Simulation summary

Formula & Symmetry & System & experiment & Functional & V/N [Å³ per atom] \\
\hline
Fe2O7PRb3 & No. 8 & - & - & GGA-PBE & 18.3 \\
Gd2NiZn3 & No. 26 & - & - & GGA-PBE & 19.4 \\
BaRu2Sb2 & No. 139 & - & - & r²SCAN & 24.6 \\
HfSe3Tl2 & No. 11 & - & volume = 27.78 Å³/atom (296 K, diffraction) & r²SCAN+rVV10 & 27.8 \\
Cl3Fe & No. 70 & - & Cl3Fe (R-3): volume = 23.12 Å³/atom (diffraction) & r²SCAN+U+rVV10 & 23.1 \\
AsRuTi & No. 62 & - & - & r²SCAN & 14.9 \\
CaSnTe2Y2 & No. 164 & - & - & r²SCAN & 31.0 \\
CaO2Sr & No. 166 & - & - & r²SCAN+rVV10 & 15.3 \\
F2OV & No. 80 & - & - & r²SCAN+U & 18.0 \\
K2SnTe5 & No. 140 & - & - & HSEsol & 33.9 \\
Ca2MgSb2 & No. 127 & no spin & - & r²SCAN & 29.0 \\
MoN & No. 109 & - & MoN (P63mc): volume = 10.01 Å³/atom (diffraction) & r²SCAN & 10.1 \\
B2Co4Hf3Ni & No. 127 & - & - & r²SCAN & 12.3 \\
Cs2ZrF6 & P-3m1 & - & volume = 19.81 Å³/atom (diffraction) & HSE & 20.6 \\
BeIn2S4 & Fd-3m & - & - & r²SCANh & 19.7 \\
AgBiTe2 & No. 160 & - & AgBiTe2 (P-3m1): volume = 29.89 Å³/atom (diffraction) & r²SCAN+rVV10 & 30.8 \\
In4Pt5Sc2 & No. 156 & - & - & r²SCAN & 18.8 \\
F6FeMn2 & No. 12 & - & - & r²SCAN+U & 11.9 \\
Co2FeAl & F-43m & - & - & r²SCAN & 11.3 \\
B2O3 & Fmm2 & - & B2O3 (P3121): volume = 9.05 Å³/atom (diffraction) & HSE & 12.1 \\
Ag2BaGeS4 & No. 121 & - & volume = 23.36 Å³/atom (diffraction) & r²SCAN & 23.7 \\
TeTi3 & No. 223 & - & - & GGA-PBE & 17.6 \\
CdSn2 & P6/mmm & - & - & r²SCAN & 26.6 \\
monoclinic As2Co & - & - & volume = 15.42 Å³/atom (diffraction) & r²SCAN & 15.4 \\
B2Ca2CoFe & No. 115 & - & - & r²SCAN+rVV10 & 17.4 \\
AgAs2LiMn2 & No. 93 & - & - & r²SCAN & 18.8 \\
Cr6Cu3Na4Se12 & No. 10 & - & - & r²SCAN+rVV10 & 19.1 \\
AsMoSi & No. 129 & - & - & r²SCAN & 15.4 \\
MgNd2O6Si & No. 225 & no spin & - & GGA-PBE & 10.9 \\
O5Rb2Ti2 & No. 12 & - & - & GGA-PBE & 18.6 \\
NaNbSe2 & No. 187 & - & NaNbSe2 (P63/mmc): volume = 20.10 Å³/atom (diffraction) & r²SCAN+rVV10 & 20.3 \\
Ba12Cl5F19 & No. 189 & - & - & r²SCAN & 20.3 \\